Simulation summary

Task: estimate the r²SCAN result for Tm2S3 (space group R-3c) (remark: without LO-TO splitting).
Answer: highest Γ-point phonon frequency 341 cm-1

Q: What does r²SCAN+U give for AlCrGeO6 (space group P42nm) (remark: without LO-TO splitting)?
A: The highest Γ-point phonon frequency is 801 cm-1.

Task: estimate the r²SCAN+rVV10 result for K2MnSe2 (potassium manganese selenide) (space group #72) (remark: without LO-TO splitting).
Answer: highest Γ-point phonon frequency 237 cm-1

Task: estimate the r²SCAN result for monazite praseodymium phosphate (remark: without LO-TO splitting).
Answer: highest Γ-point phonon frequency 1095 cm-1
As measured, PrPO4 (P21/c) has a highest zone-centre phonon of 1094 cm⁻¹ (powder, 295 K, infrared absorption).

Q: What does r²SCAN give for ZrNi2Al5 intermetallic (space group #139) (remark: without LO-TO splitting)?
A: The highest Γ-point phonon frequency is 366 cm-1.

Task: estimate the r²SCAN result for O6 Pb2 Sb1 Y1 (space group #15) (remark: without LO-TO splitting).
Answer: highest Γ-point phonon frequency 732 cm-1

Task: estimate the r²SCAN+rVV10 result for As3 Ga5 Se3 (space group #25) (remark: without LO-TO splitting).
Answer: highest Γ-point phonon frequency 288 cm-1

Task: estimate the r²SCAN+U result for Y4CoCr3O12 (yttrium cobalt chromium oxide) (space group #2) (remark: without LO-TO splitting).
Answer: highest Γ-point phonon frequency 712 cm-1

Q: What does r²SCAN+rVV10 give for Sr5SnTe6 (strontium tin telluride) (space group #12) (remark: without LO-TO splitting)?
A: The highest Γ-point phonon frequency is 147 cm-1.

Task: estimate the r²SCAN result for SrPd3O4 (strontium palladium oxide) (space group #223) (remark: without LO-TO splitting).
Answer: highest Γ-point phonon frequency 535 cm-1

Task: estimate the r²SCAN result for BaI2·2H2O (space group C2/c) (remark: without LO-TO splitting).
Answer: highest Γ-point phonon frequency 3560 cm-1

Task: estimate the r²SCAN+U result for Mo1 O6 Si2 (space group #15) (remark: has imaginary modes; without LO-TO splitting).
Answer: highest Γ-point phonon frequency 1125 cm-1

Q: What does r²SCAN give for In3HfF7 (indium hafnium fluoride) (space group #8) (remark: has imaginary modes; without LO-TO splitting)?
A: The highest Γ-point phonon frequency is 583 cm-1.

Q: What does r²SCAN+rVV10 give for InAlCl4 (space group Pnma) (remark: has imaginary modes; without LO-TO splitting)?
A: The highest Γ-point phonon frequency is 518 cm-1.

Task: estimate the r²SCAN result for BaTm2O4 (space group Pnma) (remark: without LO-TO splitting).
Answer: highest Γ-point phonon frequency 586 cm-1

Q: What does r²SCAN give for Li2ZnW2O8 (space group P-1) (remark: without LO-TO splitting)?
A: The highest Γ-point phonon frequency is 914 cm-1.

Q: What does r²SCAN+U give for AgNiScF6 (silver nickel scandium fluoride) (space group #163) (remark: without LO-TO splitting)?
A: The highest Γ-point phonon frequency is 538 cm-1.

Task: estimate the r²SCAN+rVV10 result for HgZn3Se4 (mercury zinc selenide) (space group #31) (remark: without LO-TO splitting).
Answer: highest Γ-point phonon frequency 228 cm-1

Task: estimate the r²SCAN+U result for ZnFeRhO4 (space group Imma) (remark: without LO-TO splitting).
Answer: highest Γ-point phonon frequency 642 cm-1

Q: What does r²SCAN give for delta-yttrium sulfide (space group #11) (remark: without LO-TO splitting)?
A: The highest Γ-point phonon frequency is 363 cm-1.

Task: estimate the r²SCAN result for PZT 60/40 (space group #8) (remark: without LO-TO splitting).
Answer: highest Γ-point phonon frequency 804 cm-1

Q: What does r²SCAN+rVV10 give for O1 Sb2 Sr3 (space group #63) (remark: without LO-TO splitting)?
A: The highest Γ-point phonon frequency is 409 cm-1.

Task: estimate the r²SCAN result for BaErAgS3 (barium erbium silver sulfide) (space group #12) (remark: without LO-TO splitting).
Answer: highest Γ-point phonon frequency 293 cm-1

Task: estimate the r²SCAN+U result for YBi3Cr4O12 (yttrium bismuth chromium oxide) (space group #6) (remark: without LO-TO splitting).
Answer: highest Γ-point phonon frequency 678 cm-1

Task: estimate the PBEsol result for Gd2SiO5 (space group P21/c) (remark: without LO-TO splitting).
Answer: highest Γ-point phonon frequency 1006 cm-1

Q: What does r²SCAN give for AgZnCr4Se8 (silver zinc chromium selenide) (space group #216) (remark: without LO-TO splitting)?
A: The highest Γ-point phonon frequency is 282 cm-1.

Task: estimate the r²SCAN+U result for CrWF6 (space group R-3) (remark: without LO-TO splitting).
Answer: highest Γ-point phonon frequency 627 cm-1

Task: estimate the r²SCAN+rVV10 result for Ba2 Ca2 O1 P2 (space group #139) (remark: without LO-TO splitting).
Answer: highest Γ-point phonon frequency 371 cm-1

Q: What does r²SCAN+U give for F1 Mn1 O1 (space group #74) (remark: without LO-TO splitting)?
A: The highest Γ-point phonon frequency is 675 cm-1.

Q: What does r²SCAN+rVV10 give for Bi4MnS7 (space group C2/m) (remark: without LO-TO splitting)?
A: The highest Γ-point phonon frequency is 296 cm-1.

Q: What does r²SCAN give for strontium magnesium molybdate (space group #12) (remark: has imaginary modes; without LO-TO splitting)?
A: The highest Γ-point phonon frequency is 823 cm-1.

Task: estimate the r²SCAN+rVV10 result for Tl2PdCl6 (space group Fm-3m) (remark: without LO-TO splitting).
Answer: highest Γ-point phonon frequency 342 cm-1